DFT results

Zr<sub>3</sub>GeSi [No. 12] by DFT-r2SCAN => unit-cell parameter a 10.11 angstrom, b lattice parameter 10.14 angstrom, lattice constant c 3.725 angstrom
CsBr<sub>2</sub>F [No. 123] by DFT (LDA) => V/N 30.4 Å3/atom
SnWS<sub>4</sub> [No. 59], free-standing 2D crystal, 4-layer stack by r2SCAN+rVV10 => electron work function 6.08 eV
Ni<sub>3</sub>Sc<sub>3</sub>Mg<sub>2</sub> [No. 193], neutral vacancy on the Mg sublattice, supercell of 32 atoms by r2SCAN+rVV10 => density of states within about 0.4 eV of the Fermi energy 0.747 states/eV per atom
Ga<sub>3</sub>TiO<sub>6</sub> [No. 146] by DFT-r2SCAN => magnetic moment 0.10 μB/atom
Zn<sub>3</sub>Mg<sub>5</sub>O<sub>8</sub> [No. 10], neutral vacancy on the Mg sublattice (site 2 of 3), supercell of 32 atoms by vdW-DF2 => total spin magnetic moment of the cell 1.975 Bohr magnetons, highest spin magnetic moment among all atomic sites 0.242 Bohr magnetons
Mo<sub>2</sub>NbTaS<sub>8</sub> [No. 25], Bi atom occupying a Nb lattice site, on 1 of 4 sublattice sites by vdW-DF-cx => density of states within about 0.4 eV of the Fermi energy 0.238 states/eV per atom
PtSeTe [No. 12] by TM => density of states within about 0.4 eV of the Fermi energy 0.353 states/eV per atom
In4P2AsSb [Cm], neutral In vacancy (site 2 of 8), 32-atom cell by DFT-HSE06 => theoretical gap between the highest occupied and lowest unoccupied levels 0.000 eV
TaMnPt2 [I4/mmm] by PBEsol+SOC => magnetic moment 0.67 μB/atom
(001)-oriented Fe<sub>4</sub>ScAs<sub>2</sub> surface [No. 136], 9.3 Å thin film by DFT-PBEsol => electron work function 4.41 eV
Pt<sub>3</sub>GeBi<sub>5</sub>, slab model of the (10-10) surface, thickness t ≈ 11 Å (ordered-cell indices), As substitution at the outermost Bi sites by DFT-PBEsol => electron work function 4.74 eV
NiLaO<sub>6</sub>At [No. 149], neutral H interstitial, supercell of 27 atoms by DFT-PBEsol => total spin magnetic moment of the cell 0.992 Bohr magnetons, highest spin magnetic moment among all atomic sites 0.356 Bohr magnetons
La<sub>2</sub>Y<sub>2</sub>Sb<sub>3</sub>Bi [No. 139] by DFT-HSE06 (remark: doubtful: it includes the strain energy of another functional's geometry) => ΔH<sub>f</sub> -1.37 eV per atom
SnCa<sub>2</sub>O<sub>4</sub> [No. 55] by DFT-HSE06 => unit-cell parameter a 5.737 angstrom, b lattice parameter 9.741 angstrom, lattice constant c 3.260 angstrom, calculated density 4.792 g cm⁻³, average nearest-neighbour interatomic distance 2.149 angstrom, minimum atomic pair distance r<sub>min</sub> 2.023 angstrom; vs experiment: a = 5.754, b = 9.702, c = 3.266 Å (diffraction, on the paper's own axes)
Lu5Sn3O [Fmmm], neutral O vacancy, 36-atom cell by r2SCAN+rVV10 => density of states within about 0.4 eV of the Fermi energy 0.558 states/eV per atom